DFT results

[PBEsol] Al2B3N4As [Imm2]: bulk modulus = 225 GPa
[HSE06+BSE] Rb3WO3F3 [R3, #146]: binding energy E_bind of the lowest momentum-direct exciton = 3.589 eV, lowest optically allowed excitonic transition energy = 4.243 eV, refractive index at 589 nm including excitonic effects = 1.622
[vdW-DF3-opt1] PtCu6Zn [P4/mmm]: electronic DOS in a window of about ±0.2 eV centered on the Fermi energy = 0.290 states/eV per atom
[HSE06] Sr4Ti3O10 [I4/mmm, #139], +1% (001) biaxial strain, out-of-plane dimension fixed: calculated bandgap = 3.3 eV [experiment: Sr4Ti3O10 (I4/mmm): band gap 3.39 eV (film, 49.3 nm, in the basal plane, ellipsometry and reflectivity)]